Simulation summary

At the HISS level, trigonal CoPd (P3m1) (remark: doubtful: the cells may be in different spin or electronic states, so their differences needn't come from the stated change) shows a density of states within about 0.4 eV of the Fermi level of 0.340 states/eV per atom, a spin polarisation near the Fermi level of -36.74 % and a largest spin moment on one atom of 2.384 μB. Experiment gives CoPd (alloy, Fm-3m) an ordered moment of 2 μB (for Co, neutron diffuse scattering).